How well do first-principles methods describe Na2CaSiO4 (P213)?

Volume. Calculations give 12.8 Å³/atom with r2SCAN meta-GGA. Measurements give 13.08 Å³/atom (diffraction).

Density. Calculations give 2.89 g/cm³ with r2SCAN meta-GGA. Measurements give 2.79 g/cm³ (isometric).